compound  space group  case  expt.  functional  remark  cell volume per atom [Å³/atom]
BaSrMg4Ag6  P6/mmm  -  -  HSE12s  -  24
KIrS2  R3m  +1.5% uniaxial deformation along [0001]  -  DFT (LDA)  -  19
Ti6Ga2C  P4/mmm  -  -  r2SCAN-L  -  15
W2MoGeC4  P3m1  -1% biaxial strain parallel to (11-20)  -  DFT-PBEsol  -  12
Cu2InBTe3Se  P1  -  -  DFT-PBEsol  -  24
Pd3Cd2  I4/mmm  -  -  SCAN+rVV10  -  16
BeZn2S2Te  P3m1  -  -  DFT-r2SCAN  -  21
kesterite Cu2ZnGeS4  -  -  -  PET-OMat-S (machine-learned potential)  -  19
Ti2GaSn  I-4m2  -  -  DFT (LDA)  -  17
Sr3InO  Pm-3m  -  -  TM  -  28
Sc3PtNi2  P4/mmm  -  -  DFT-r2SCAN  -  16
CdPbF6  R-3  -  -  HSE12s  doubtful: it relaxed to a cell whose proportions differ from the given one's by over 8%  18
δ′-NbN  -  -0.8% uniaxial deformation along [0001]  unstrained NbN (P63/mmc): volume 10.55 Å³/atom (diffraction)  SevenNet-l3i5 (machine-learned potential)  -  11
AuMg5  P-62m  -  -  r2SCAN+SOC  -  20
rock-salt CsBr  Fm-3m  -  -  PET-OMAD-S (machine-learned potential)  -  46
Mg2Hg2ZnS5  Cm  -  -  DFT-r2SCAN  -  23
InGa6P7  Imm2  -  -  MACE-MPA-0 (machine-learned potential)  -  22
Zn3HgW2O8  P1  -  -  PET-MAD-S 1.6 (machine-learned potential)  -  14
CaSn2S3  I4/mmm  +1% uniaxial deformation along [100]  -  PET-OMAD-S (machine-learned potential)  -  23
KCuCl2  I-42d  +0.75% biaxial strain parallel to (001)  -  DFT-PBEsol  -  23
La3LuO6  P3m1  at 10 GPa  -  DFT (LDA)  -  14
Zr2SnS2Se4  P3m1  +2.4% uniaxial strain along [11-20]  -  r2SCAN+D3(BJ)  -  25
AgYSSe  R3m  -  -  PBEsol+D3(BJ)+SOC  -  21
Mg6IrRh2Cu3  C2/m  under an applied pressure of 6 GPa  -  DFT-PBEsol  -  14